Calculated properties

According to r2SCAN, K2Cu(CO3)2 (space group Fdd2, No. 43) has a volume of 14.0 Å³/atom. Experimentally, K2Cu(CO3)2 (Fdd2) has a volume of 14.11 Å³/atom (diffraction).
According to r2SCAN+rVV10, SnTe (space group R3m) has a volume of 31.9 Å³/atom. When SnTe (Fm-3m) is measured, the volume is 31.45 Å³/atom (diffraction).
According to r2SCAN+U, SrCrF4 (space group I4/mcm, No. 140) has a volume of 14.7 Å³/atom. Measurements on it find a volume of 14.64 Å³/atom (diffraction).
According to HSE06+D3, ZnBe2Te3 (space group Cc) has a volume of 23.2 Å³/atom.
At the r2SCAN level, Bi6Zn2Ru8O27 (space group C2, No. 5) shows a volume of 12.5 Å³/atom.
According to r2SCAN+rVV10, SnAsSe (space group C2/m, No. 12) has a volume of 28.1 Å³/atom.
According to r2SCAN+U, Bi2NiO6 (space group P-31m, No. 162) has a volume of 12.6 Å³/atom.
According to r2SCAN, CF-type monocalcium aluminate has a volume of 9.4 Å³/atom. Experiment gives CaAl2O4 (P21/c) a volume of 12.76 Å³/atom (diffraction).
At the r2SCAN level, NaAg3O2 (space group Ibam, No. 72) shows a volume of 15.8 Å³/atom. When it is measured, the volume is 16.00 Å³/atom (diffraction).
According to r2SCAN, ScO2H (space group R-3m) has a volume of 10.0 Å³/atom.
According to r2SCAN, PaNiP (space group P63/mmc, No. 194) has a volume of 16.7 Å³/atom.
At the r2SCAN level, cubic Sc2O3 (space group Ia-3) shows a volume of 11.9 Å³/atom. When Sc2O3 (Ia-3) is measured, the volume is 11.80 Å³/atom (diffraction).
At the r2SCAN+rVV10 level, CuPS3 (space group P42/mnm, No. 136) shows a volume of 20.4 Å³/atom.
According to r2SCAN, ThCu2Sn (space group P63/mmc, No. 194) has a volume of 19.9 Å³/atom.
According to r2SCAN, K2HfO3 (space group P63/mcm) has a volume of 15.1 Å³/atom.
At the r2SCAN level, L12 Pt3In (space group Pm-3m) shows a volume of 16.2 Å³/atom. In experiments on Pt3In (Pm-3m), the volume is 15.86 Å³/atom (diffraction).